Simulation summary

BeSnP2 (I-42d)
functional: r2SCAN+rVV10
cell volume per atom: 19.7 Å^3/atom

Li2SrZn2Si2 (R-3m)
functional: DFT-PBEsol
cell volume per atom: 18.2 Å^3/atom

Co2O3 (Pbcn)
functional: DFT (r2SCAN)
cell volume per atom: 8.2 Å^3/atom

Rb5Bi2Sb2 (C2/m)
functional: r2SCAN+rVV10
cell volume per atom: 44.5 Å^3/atom

baddeleyite-type NbON (P21/c)
functional: r2SCAN+rVV10
cell volume per atom: 10.7 Å^3/atom
measured: volume = 10.65 Å³/atom (diffraction)

YPdZn (Pnma)
functional: DFT (r2SCAN)
cell volume per atom: 19.4 Å^3/atom

brownmillerite Sr2In2O5
functional: hybrid DFT (HSE06)
cell volume per atom: 15.6 Å^3/atom
measured: volume = 15.46 Å³/atom (diffraction)

Ni2BiS (Pmma)
functional: DFT (r2SCAN)
cell volume per atom: 18.3 Å^3/atom